Calculated properties

- CoIn9KNi (P-6m2), (10-10)-plane biaxial strain: -2.4%: PET-MAD-S 1.6 (machine-learned potential) energy relative to the unstrained cell 8.526 meV/atom, mean in-plane stress, positive in tension -2.516 GPa
- AlGaSe8V2 (C2), (001)-plane biaxial strain: +0.75%: r2SCAN+D3(BJ)-ATM (remark: doubtful: it includes the strain energy of another functional's geometry) energy relative to the unstrained cell -1.052 meV/atom
- AgAsClLi (Pmmn): PBE+D3 (remark: doubtful: it includes the strain energy of another functional's geometry) energy of formation -0.68 eV/atom
- Cu4OsN4 (P-43m): DFT-PBEsol density 8.435 g/cm³, mean distance to the nearest neighbour 1.948 Å, lattice constant a 4.619 Å, mean distance from the Cu site to its first shell of neighbours 2.146 Å
- zinc-blende AlSb, -1.6% axial strain in the [110] direction: PBE+D3(BJ) calculated band gap 1.06 eV; vs experimental value: unstrained AlSb (F-43m): band gap 1.6 eV (300 K)
- L10 TiGa (P4/mmm), +2.4% uniaxial strain along [001]: DFT-r2SCAN (remark: without LO-TO splitting) top optical phonon 258 cm-1
- Hg4Ni (Im-3m), at 6 gigapascals: rev-vdW-DF2 (remark: doubtful) density of states within about 0.2 eV of the Fermi level 0.259 states/eV per atom
- PtSi (F-43m): DFT-r2SCAN (remark: doubtful: it includes the strain energy of another functional's geometry) energy of formation -0.40 eV/atom; vs experimental value: PtSi (Pnma): formation enthalpy -120 kJ/mol (298.15 K)
- GeSe, free-standing 2D crystal, uniaxial ε = +3% along the shortest lattice translation: revTPSS (remark: doubtful: the k-points may have missed a band edge, or a crossing of bands) ionization energy 4.42 eV
- CoMnO6Sr2 (P4/mmm): SevenNet-l3i5 (machine-learned potential) lowest optical phonon at the zone centre (negative if imaginary) -157.4 cm⁻¹
- InGaAlN3 (P3m1), +1.5% biaxial strain in the (0001) plane: DFT-r2SCAN hole mass (harmonic mean over directions) 0.593 m_e
- In4SbAs3 (P-43m): DFT-PBE (remark: doubtful) lowest optical phonon at the zone centre (negative if imaginary) 46.41 cm⁻¹
- Al3CoNi2 (P4/mmm), (001)-plane biaxial strain: +2%: DFT (LDA) volume 11.4 Å³/atom
- CCrNTi (Cm), (001)-plane biaxial strain: +3.6%: DFT (LDA) net moment 0.00 μB/atom
- LuNaSSe (I41md), +1% axial strain in the [110] direction: DFT-PBE calculated band gap 1.97 eV
- omega-phase Ti, (10-10)-plane biaxial strain: +3%: DFT-PBE lattice constant c 2.916 Å, density 4.457 g/cm³, mean distance to the nearest neighbour 2.695 Å, shortest distance from Ti to its first shell of neighbours 2.584 Å, longest distance from Ti to its first shell of neighbours 3.059 Å, strain normal to the (10-10) plane -1.957 %; vs experimental value: unstrained Ti (phase not stated): density 4.51 g/cm³ (one of several solid forms); unstrained Ti (ω, hP2, P6/mmm): a = 4.625, c = 2.813 Å (metastable, decompressed)